MgTaNbO6(100) surface in P-421m, 4.7 Å film
functional: HSE06@PBE
CBM depth below vacuum: 4.13 eV

Ga3AlIn2N6(10-10) surface in P31m, 14.8 Å film
functional: optB88-vdW
CBM depth below vacuum: 4.24 eV

SnSi2Ge3 in P3m1, (11-20) surface, 6.0 Å film, hydrogen-capped
functional: r²SCAN
CBM depth below vacuum: 3.12 eV

Ti2C(001) surface in Fd-3m, 4.3 Å film
functional: DFT-LDA
CBM depth below vacuum: 3.92 eV

In5P3Sb2 in R3m, (11-20) surface, 8.7 Å film
functional: r²SCAN
CBM depth below vacuum: 3.82 eV

Pb4GeSeTe4 in R3m, (11-20) surface, 6.6 Å film
functional: GGA-PBEsol
CBM depth below vacuum: 4.15 eV

stishovite (SiO2) in P42/mnm, (110) surface, 8.9 Å film
functional: GGA-PBEsol
CBM depth below vacuum: 4.25 eV
experiment: SiO2 (amorphous): electron affinity 0.9 eV (298 K)

CrTaO4 in I41md, (110) surface, 7.0 Å film
functional: GGA-PBE
CBM depth below vacuum: 5.36 eV

CrPS4 in C2/m, sheet, 2 layers
functional: r²SCAN
CBM depth below vacuum: 4.88 eV

InSb3Se3S3, 2D sheet
functional: rev-vdW-DF2
remark: doubtful
CBM depth below vacuum: 4.57 eV

baddeleyite-type NbNO(001) surface, 10.2 Å film
functional: DFT-LDA
CBM depth below vacuum: 5.64 eV

HfZr2Se6 in P-31m, sheet, 2 layers
functional: PBE+D3(BJ)
CBM depth below vacuum: 5.17 eV

PbBr2 in P-3m1, 2D sheet, 2 layers
functional: rev-vdW-DF2
CBM depth below vacuum: 4.50 eV

MoSeTe, sheet
functional: HSE06@PBE
remark: doubtful
CBM depth below vacuum: 3.83 eV

NaLiGa2Te4 in I-4, (100) surface, 16.9 Å film
functional: GGA-PBEsol
CBM depth below vacuum: 3.87 eV

MgZnO2(11-20) surface in P3m1, 9.8 Å film
functional: GGA-PBE
CBM depth below vacuum: 3.25 eV

GeSb2Se2Te2 in R3m, sheet, 1 layer
functional: GGA-PBEsol
remark: doubtful
CBM depth below vacuum: 5.31 eV

PtSe2, 2D sheet
functional: HSE
CBM depth below vacuum: 4.18 eV

Rb2PdC2(11-20) surface in P-3m1, 8.0 Å film
functional: HSE06@PBE
CBM depth below vacuum: 1.76 eV

AlN(110) surface in F-43m, 7.7 Å film
functional: r²SCAN
CBM depth below vacuum: 2.90 eV
experiment: AlN (P63mc): electron affinity 1.9 eV

HfTiO4(010) surface in P21/m, 5.5 Å film
functional: HSE
CBM depth below vacuum: 3.19 eV

W2MoTe3Se3, 2D sheet
functional: GGA-PBEsol
remark: doubtful
CBM depth below vacuum: 3.74 eV

CuInTe2(110) surface in I-42d, 8.7 Å film
functional: RPBE
CBM depth below vacuum: 3.93 eV

fergusonite YNbO4 in C2/c, (010) surface, 5.5 Å film
functional: GGA-PBE
CBM depth below vacuum: 2.82 eV

diamond cubic Si(111) surface, 9.4 Å film, hydrogen-capped
functional: rSCAN
CBM depth below vacuum: 3.66 eV

wurtzite ZnTe(11-20) surface, 10.9 Å film
functional: GGA-PBE
CBM depth below vacuum: 3.47 eV
experiment: ZnTe (zincblende, F-43m): electron affinity 3.53 eV

zinc-blende ZnS(110) surface, 7.6 Å film
functional: PBE+D3(BJ)
CBM depth below vacuum: 3.52 eV
experiment: electron affinity 3.8 eV ((110) face, photoemission ionisation energy minus band gap)

KAgSb2S4(100) surface in C2, 17.1 Å film
functional: PBE+D3
CBM depth below vacuum: 3.65 eV

Bi2Te2S in R-3m, sheet, 2 layers
functional: DFT-LDA
CBM depth below vacuum: 4.85 eV

cassiterite (SnO2), (100) surface, 4.8 Å film
functional: GGA-PBE
CBM depth below vacuum: 6.27 eV
experiment: SnO2 (P42/mnm): electron affinity 4.9 eV

ScInO3 in R-3, (11-20) surface, 10.7 Å film
functional: GGA-PBEsol
CBM depth below vacuum: 4.03 eV

Sn2S3Se in Pm, 2D sheet, 1 layer
functional: HSEsol
remark: doubtful
CBM depth below vacuum: 5.07 eV